Ag1 Au2 Ta3 (C2/m) by WC -> theoretical band gap Eg 0.00 eV
KBC (P63/mmc) by HSE -> theoretical band gap Eg 1.13 eV
Ba1 Sr1 (P-6m2) by BLYP -> theoretical band gap Eg 0.00 eV
As1 Cd2 P1 Sb2 Si2 (C2) by SG4 -> theoretical band gap Eg 0.27 eV
CaGeTe2 (C2/m) by rMGGAC -> theoretical band gap Eg 2.01 eV
silicon monotelluride (F-43m) by HSE -> theoretical band gap Eg 0.00 eV; vs experiment: SiTe (amorphous): optical gap 1.24 eV (mobility edge to mobility edge transition, pump-probe reflectivity)
aluminium arsenide (P4_2/mnm) by GW (G₀W₀@LDA) -> theoretical band gap Eg 1.80 eV; vs experiment: AlAs (F-43m): band gap 2.16 eV
N3 Y2 Zr1 (P-3m1), at p = 16 GPa by HSE -> theoretical band gap Eg 0.00 eV
Ga1 In1 P1 Sb1 (Pmm2), biaxially strained by +3% in the (100) plane, cell otherwise fixed by mBJ -> theoretical band gap Eg 0.00 eV
digallium pentatelluride (I4/m) by HSE -> theoretical band gap Eg 1.63 eV; vs experiment: Ga2Te5 (I4/m): smallest direct gap 1.36 eV (film, optical absorption corrected for scattering)
Lu1 N1 O2 Ti1 (I2_12_12_1), using the LaTiNO2 cell parameters by r2SCAN+rVV10 -> theoretical band gap Eg 1.69 eV
Ge1 I1 O6 Sc1 (P312) by GGA-PBEsol -> theoretical band gap Eg 0.91 eV
Ga1 In1 Sb2 Se2 Te4 (Pm) by vdW-DF3-opt1 -> theoretical band gap Eg 0.00 eV
3R-gallium monoselenide, -2% [1-100] uniaxial strain by rVV10 -> theoretical band gap Eg 0.46 eV; vs experiment: unstrained GaSe (R3m): band gap 2.0 eV
Ca1 O4 Sr3 (Pm-3m), -0.5% [001] uniaxial strain by RS-DDH -> theoretical band gap Eg 5.60 eV
In1 Nb1 O3 (P4mm) by M05-2X -> theoretical band gap Eg 4.46 eV
Al1 As1 In3 P2 Sb1 (P1) by GW (G₀W₀@HSE06) -> theoretical band gap Eg 1.38 eV
Al1 C2 Hf4 Zn1 (P-6m2) by r²SCAN -> theoretical band gap Eg 0.00 eV
C1 Lu2 (P-3m1) by HSE -> theoretical band gap Eg 0.00 eV
C3 F1 N1 (P2_1/m) by rVV10 -> theoretical band gap Eg 4.17 eV
Al1 Pt1 Y1 (P-62m) by HSEsol -> theoretical band gap Eg 0.00 eV
cesium hexafluorotitanate(IV) (P-3m1), using the Cs2HfF6 cell parameters by GGA-PBEsol -> theoretical band gap Eg 5.06 eV
Bi1 O1 Sb1 Se2 (Cmc2_1) by HSE -> theoretical band gap Eg 0.91 eV
MoNb (Fd-3m), on the lattice of TaNb by HSEsol -> theoretical band gap Eg 0.00 eV